Calculated properties

Within GGA-PBE, cubic Ta₃Ti (space group Fm-3m, #225) is found to have a D(E) averaged from about 0.4 eV below to about 0.4 eV above EF of 1.593 states/eV per atom.

In experiments on TiSi2 (Fddd), the formation enthalpy is -171 kJ/mol (solute-solvent drop calorimetry). Within GGA-PBEsol, C54 titanium disilicide (space group Fddd, #70) is found to have a formation energy from the elements of -0.66 eV atom⁻¹.